Calculated properties

- K2Cu2MnCl6 [C2/m]: r²SCAN+U+rVV10 volume 24.2 Å³/atom
- Sc5AgZn4 [P4/mmm]: r2SCAN meta-GGA volume 18.8 Å³/atom
- In1 Mg4 Ni1 [C2/c, No. 15]: r2SCAN meta-GGA volume 20.4 Å³/atom
- Al1 Mn1 Pd5 [P4/mmm, No. 123]: r2SCAN meta-GGA volume 15.4 Å³/atom
- F5 H1 Mg2 Rb2 [P4/mmm, No. 123]: r2SCAN meta-GGA volume 13.4 Å³/atom
- Ca4 F3 Mg4 O17 P4 [C2, No. 5]: r2SCAN meta-GGA volume 11.5 Å³/atom
- Zr4ZnSi [P4/mcc]: r2SCAN meta-GGA volume 19.8 Å³/atom
- La2 Pd2 Rh1 [Amm2, No. 38]: r2SCAN meta-GGA volume 22.7 Å³/atom
- C2H10Cl2N2O [P2_1/c, No. 14]: r²SCAN+rVV10 volume 9.1 Å³/atom; vs experiment: volume = 9.26 Å³/atom (150 K, diffraction)
- Cs1 Mo2 O8 Pu1 [P-3m1, No. 164]: r2SCAN meta-GGA volume 21.9 Å³/atom
- Ta3 V2 W1 [Cmmm, No. 65]: r2SCAN meta-GGA volume 16.4 Å³/atom
- Pb5(AsO4)3Cl [P63/m]: r2SCAN meta-GGA volume 16.2 Å³/atom; vs experiment: volume = 15.95 Å³/atom (diffraction)